First-principles data

formula  space group  system  measured  method  cell volume per atom [A^3/atom]
Si5Ge3Sn2  R3m  -  -  PBEsol  23.5
PbHfSi3O9  P-6c2  -  -  PBEsol  13.7
C₅NbSi₄  P3m1  -  -  GFN1-xTB (tight binding)  11.8
N₃Ti₂Zr  Immm  -3% (001) biaxial strain  -  PBE  10.1
SSeZr  P6₃mc  -  -  PBE+D3(BJ)  22.8
GeHfO₈SiZr  I4̄m2  -  -  PBE  11.6
ZrSi2O6  C222  +3% biaxial strain in the (001) plane  -  CHGNet 0.3.0 (machine-learned potential)  17.9
CoRuSi4  P4/mmm  -  -  PBEsol  13.6
PbSnSSe  R3m  -1% biaxial strain in the (0001) plane  -  optB88-vdW  28.4
ruthenium (Ru)  -  -  volume = 13.57 Å³/atom (diffraction)  PBEsol  13.3
Ga₃InSe₂Te₂  P3m1  -1.6% (0001) biaxial strain  -  PBE+D4  27.6
Bi₂Ni₃Sn₂  C2/m  -  -  optB88-vdW  20.2
BiSbSeTe₂  Cm  -  -  PBE+D3(BJ)  30.8
cubic perovskite cesium lead bromide  -  -  volume = 40.45 Å³/atom (diffraction)  vdW-DF-cx  41.5
platinum dialuminide (PtAl₂)  I4/mmm  -1% (001) biaxial strain  unstrained PtAl2 (Fm-3m): volume = 17.20 Å³/atom (diffraction)  PW91  15.3
C₂CrMoTe₂  P2/m  -  -  PET-OMat-S (machine-learned potential)  16.7
BiLi₂NbO₆  R3  -  -  PBEsol  12.8
CGeSi  P3m1  -  -  PBEsol  13.7
CdMgO₄Sn₂  Pm  -  -  PBE  17.4
AlN₃ScY  C2/m  uniaxial strain ε = +1.2% along [001]  -  MACE-MPA-0 (machine-learned potential)  11.7
FeNi₂Sn₂Tb  Amm2  -  -  PBE  17.8
Ca₃O₄Sr  C2/m  -  -  PBEsol  14.4
W2Nb  I4/mmm  -  -  PBE  16.6
C₅Ti₈  R3̄m  +1% (112̄0) biaxial strain  -  GFN1-xTB (tight binding)  12.0